Simulation summary

crystal & symmetry & system & theory & remark & result & experimental value \\
\hline
tetragonal ordered ZnSn0.5Ge0.5As2 & I-4 & - & HSE06 & - & theoretical E_g^dir 0.95 eV & - \\
AlHF2 & C2/c & - & HSE06 & - & theoretical E_gap 7.56 eV & - \\
rhombohedral Mg2CdTeO6 & R3 & - & r²SCAN & - & formation energy from the elements -2.00 eV atom⁻¹ & - \\
Nb3Mo5 & P4/mmm & - & r²SCAN & 54% if the elements aren't told apart & dominant facet family's share of the equilibrium crystal shape (ECS) area 37.4 % & - \\
orthorhombic LaCd3As3 & Cmcm & - & r²SCAN & - & density 6.30 g/cm³; energy above the convex hull of competing phases -15 meV atom⁻¹; cohesive energy per atom 2.94 eV atom⁻¹ & - \\
KNa3WO5 & C2/m & - & r²SCAN & - & magnetic moment 0.00 μ_B/atom & - \\
trigonal WSeS & P-3m1 & - & HSE06 & - & theoretical E_gap 1.35 eV & WSeS (P3m1): optical gap 1.89 eV (film, 1 layer, 4 K, reflectance contrast and photoluminescence) \\
cubic Ca3InO & Pm-3m & (210) face & r²SCAN & - & surface energy per unit area 0.91 J/m2 & - \\
antiperovskite Mn3NiN & - & - & r²SCAN & - & shear modulus of elasticity 85 GPa; elastic modulus 212 GPa & - \\
tetragonal AgCd2AlTe4 & I-42m & - & r2SCAN+rVV10 & - & theoretical E_g^dir 1.41 eV & - \\
tetragonal NaBa4Al2B8O18Br3 & P42nm & - & r²SCAN & - & magnetic moment 0.00 μ_B/atom & - \\
cubic LuB12 & Fm-3m & - & r²SCAN & - & volume per atom 7.9 A^3/atom & - \\